Task: estimate the r2SCAN+U result for SrCo2(AsO4)2 in P-1.
Answer: maximum on-site magnetic moment 2.58 μ_B, magnetization 0.00 T and energy of the lowest non-ferromagnetic order relative to the ferromagnetic state -5 meV per magnetic atom

Q: What does r2SCAN meta-GGA give for Mg₆Cr₂S₉ in P3̄1m, No. 162 (remark: the magnetic order is undecided)?
A: The maximum on-site magnetic moment is 2.79 μ_B, the magnetization is 0.23 T and the energy of the lowest non-ferromagnetic order relative to the ferromagnetic state is 0.0 meV per magnetic atom.

Task: estimate the r2SCAN+U result for gamma-LiFeO2 in I41/amd.
Answer: maximum on-site magnetic moment 3.96 μ_B, magnetization 0.00 T and energy of the lowest non-ferromagnetic order relative to the ferromagnetic state -176 meV per magnetic atom
In experiments on it, the ordered moment is 4.5 μB (tetragonal, for Fe, 77 K).

Q: What does r2SCAN meta-GGA give for Fe5O8 in F-43m (remark: the magnetic order is undecided)?
A: The maximum on-site magnetic moment is 3.72 μ_B, the magnetization is 0.32 T, the Fermi-level spin polarization magnitude is 77 % and the energy of the lowest non-ferromagnetic order relative to the ferromagnetic state is -203 meV per magnetic atom.

Q: What does r2SCAN meta-GGA give for MnCo₄ in R3̄m, No. 166?
A: The maximum on-site magnetic moment is 3.34 μ_B, the magnetization is 2.25 T, the Fermi-level spin polarization magnitude is 61 % and the energy of the lowest non-ferromagnetic order relative to the ferromagnetic state is 189 meV per magnetic atom.

Task: estimate the r2SCAN meta-GGA result for L21 Co₂MnGa.
Answer: maximum on-site magnetic moment 2.95 μ_B, magnetization 1.12 T, Fermi-level spin polarization magnitude 20 % and energy of the lowest non-ferromagnetic order relative to the ferromagnetic state 25 meV per magnetic atom
Experimentally, Co2MnGa (Fm-3m) has an ordered moment of 3 μB (L21, for Mn) and a saturation moment per atom of 1.012 μB (L21 full Heusler (Cu2MnAl type), magnetometry).

Q: What does r2SCAN+rVV10 give for La2Bi in I4/mmm (remark: the magnetic order is undecided)?
A: The maximum on-site magnetic moment is 0.25 μ_B, the magnetization is 0.11 T, the Fermi-level spin polarization magnitude is 16 % and the energy of the lowest non-ferromagnetic order relative to the ferromagnetic state is 4 meV per magnetic atom.

Q: What does r2SCAN+U give for InVO₃ in P6₃mc, No. 186 (remark: the magnetic order is undecided)?
A: The maximum on-site magnetic moment is 1.51 μ_B, the magnetization is 0.39 T and the energy of the lowest non-ferromagnetic order relative to the ferromagnetic state is -1 meV per magnetic atom.

Task: estimate the r2SCAN meta-GGA result for TaNbO3F3 in Cc.
Answer: maximum on-site magnetic moment 0.26 μ_B, magnetization 0.00 T, Fermi-level spin polarization magnitude 0.00 % and energy of the lowest non-ferromagnetic order relative to the ferromagnetic state -7 meV per magnetic atom

Task: estimate the r2SCAN+U result for TiNb₃O₆ in P6₃22, No. 182 (remark: the magnetic order is undecided).
Answer: maximum on-site magnetic moment 0.76 μ_B, magnetization 0.10 T and energy of the lowest non-ferromagnetic order relative to the ferromagnetic state 0.0 meV per magnetic atom

Task: estimate the r2SCAN+U result for low-temperature 2H-BaMnO₃.
Answer: maximum on-site magnetic moment 2.54 μ_B, magnetization 0.00 T and energy of the lowest non-ferromagnetic order relative to the ferromagnetic state -99 meV per magnetic atom
Experiment gives it an ordered moment of 1.31 μB (for Mn, at 1.7 K, by neutron diffraction, on a powder).

Task: estimate the r2SCAN meta-GGA result for VNiB₃ in Cmcm, No. 63 (remark: the magnetic order is undecided).
Answer: maximum on-site magnetic moment 0.17 μ_B, magnetization 0.00 T, Fermi-level spin polarization magnitude 0.00 % and energy of the lowest non-ferromagnetic order relative to the ferromagnetic state -1 meV per magnetic atom

Task: estimate the r2SCAN+U result for HgFe₂O₄ in Fd3̄m, No. 227.
Answer: maximum on-site magnetic moment 4.01 μ_B, magnetization 0.00 T and energy of the lowest non-ferromagnetic order relative to the ferromagnetic state -29 meV per magnetic atom

Q: What does r2SCAN meta-GGA give for CaDy₃CrMn₃B₁₆ in Pm, No. 6 (remark: 4f moments left out)?
A: The maximum on-site magnetic moment is 2.22 μ_B, the magnetization is 0.00 T and the Fermi-level spin polarization magnitude is 0.00 %.

Task: estimate the r2SCAN meta-GGA result for hexagonal BaCoO₃ (remark: the magnetic order is undecided).
Answer: maximum on-site magnetic moment 0.77 μ_B, magnetization 0.18 T and energy of the lowest non-ferromagnetic order relative to the ferromagnetic state 2 meV per magnetic atom
Experiment gives BaCoO3 (P63/mmc) an ordered moment of 0.53 μB (for Co, by neutron diffraction, on a powder).

Q: What does r2SCAN meta-GGA give for MgTiON in P4/mmm, No. 123?
A: The maximum on-site magnetic moment is 0.30 μ_B, the magnetization is 0.00 T, the Fermi-level spin polarization magnitude is 0.00 % and the energy of the lowest non-ferromagnetic order relative to the ferromagnetic state is -8 meV per magnetic atom.

Q: What does r2SCAN+U give for V4WO9 in P-1?
A: The maximum on-site magnetic moment is 1.51 μ_B, the magnetization is 0.13 T and the energy of the lowest non-ferromagnetic order relative to the ferromagnetic state is -34 meV per magnetic atom.

Q: What does r2SCAN meta-GGA give for MgNbO₃ in R3̄, No. 148?
A: The maximum on-site magnetic moment is 0.40 μ_B, the magnetization is 0.00 T and the energy of the lowest non-ferromagnetic order relative to the ferromagnetic state is -15 meV per magnetic atom.

Q: What does r2SCAN+U give for PbCu₂MoO₆ in Pbca, No. 61?
A: The maximum on-site magnetic moment is 0.65 μ_B, the magnetization is 0.00 T and the energy of the lowest non-ferromagnetic order relative to the ferromagnetic state is -4 meV per magnetic atom.

Task: estimate the r2SCAN+rVV10 result for K₂BaOs₄O₁₂ in R3̄, No. 148.
Answer: maximum on-site magnetic moment 1.15 μ_B, magnetization 0.00 T and energy of the lowest non-ferromagnetic order relative to the ferromagnetic state -242 meV per magnetic atom

Task: estimate the r2SCAN meta-GGA result for Gd₃YO₆ in Ia3̄, No. 206.
Answer: maximum on-site magnetic moment 6.85 μ_B, magnetization 0.00 T and energy of the lowest non-ferromagnetic order relative to the ferromagnetic state -4 meV per magnetic atom

Q: What does r2SCAN meta-GGA give for FeCo₁₄Ge in P4/mmm, No. 123?
A: The maximum on-site magnetic moment is 2.96 μ_B, the magnetization is 1.83 T, the Fermi-level spin polarization magnitude is 60 % and the energy of the lowest non-ferromagnetic order relative to the ferromagnetic state is 85 meV per magnetic atom.

Q: What does r2SCAN+rVV10 give for CuCl₂ in Pnma, No. 62?
A: The maximum on-site magnetic moment is 0.58 μ_B, the magnetization is 0.00 T and the energy of the lowest non-ferromagnetic order relative to the ferromagnetic state is -3 meV per magnetic atom.
Experimentally, CuCl2 (monoclinic layered, C2/m) has an ordered moment of 0.5 μB (for Cu, 2 K, neutron powder diffraction).

Q: What does r2SCAN+U give for Bi₂MnTiO₆ in P1, No. 1?
A: The maximum on-site magnetic moment is 4.02 μ_B, the magnetization is 0.00 T and the energy of the lowest non-ferromagnetic order relative to the ferromagnetic state is -14 meV per magnetic atom.